DFT results

BLYP gives SmAlO3 (Pnma) a volume of 11.1 Å³/atom. Experimentally, it has a volume of 10.46 Å³/atom (diffraction). r2SCAN+D3 predicts that diaspore (AlO(OH)) (Pnma) has a volume of 7.3 Å³/atom. As measured, it has a volume of 7.37 Å³/atom (diffraction). HSE predicts that rock-salt ZrC (Fm-3m) has a volume of 12.9 Å³/atom. In experiments on ZrC (Fm-3m), the volume is 12.98 Å³/atom (298 K, diffraction). RPBE predicts that orthorhombic lanthanum indate has a volume of 14.9 Å³/atom. When it is measured, the volume is 13.97 Å³/atom (295 K, diffraction). rVV10 predicts that antifluorite sodium selenide has a volume of 26.4 Å³/atom. Measurements on it find a volume of 26.31 Å³/atom (diffraction). HSEsol gives Sr (Fm-3m) a volume of 54.9 Å³/atom. As measured, it has a volume of 56.32 Å³/atom (diffraction). AM05 predicts that B2 rhodium aluminide (#221) has a volume of 13.1 Å³/atom. r2SCAN+U gives Be3Mn4Si3O12S (P-43n) a volume of 12.4 Å³/atom. Experiment gives Be3Mn4Si3O12S (P-43n) a volume of 12.14 Å³/atom (diffraction). r2SCAN0 predicts that alpha-lithium zinc phosphate has a volume of 11.8 Å³/atom. When it is measured, the volume is 12.02 Å³/atom (diffraction). revPBE+D3 predicts that SrIn2As2 (#194) has a volume of 27.9 Å³/atom. revTPSS gives α-zinc phosphide (#137) a volume of 18.0 Å³/atom. When Zn3P2 (P42/nmc) is measured, the volume is 18.59 Å³/atom (diffraction). HSE gives platinum diselenide (PtSe2) (#164) (remark: it relaxed far from the starting structure) a volume of 25.4 Å³/atom. As measured, it has a volume of 20.18 Å³/atom (diffraction).